First-principles data

first-order quasi-harmonic phonons in HSE06 (with r²SCAN's k-mesh correction) predicts that Al4SbAs3 (P-43m, cubic) has a V(300 K) from first-order QHA with HSE06 of 24.59 Å³/atom and an absolute ratio of negative- to positive-Grüneisen mode contributions to thermal expansion at 300 K (HSE06) of 23 %.

first-order quasi-harmonic phonons in HSE06 (with r²SCAN's k-mesh correction) predicts that BaZnO2 (P3121, trigonal) has a V(300 K) from first-order QHA with HSE06 of 17.04 Å³/atom and an absolute ratio of negative- to positive-Grüneisen mode contributions to thermal expansion at 300 K (HSE06) of 1 %. When it is measured, the volume is 16.84 Å³/atom (diffraction).

first-order quasi-harmonic phonons in HSE06 (with r²SCAN's k-mesh correction) predicts that CuNbO3 (R3c, rhombohedral) has a V(300 K) from first-order QHA with HSE06 of 11.17 Å³/atom and an absolute ratio of negative- to positive-Grüneisen mode contributions to thermal expansion at 300 K (HSE06) of 45 %. In the lab, CuNbO3 (C2/m) shows a volume of 13.54 Å³/atom (diffraction).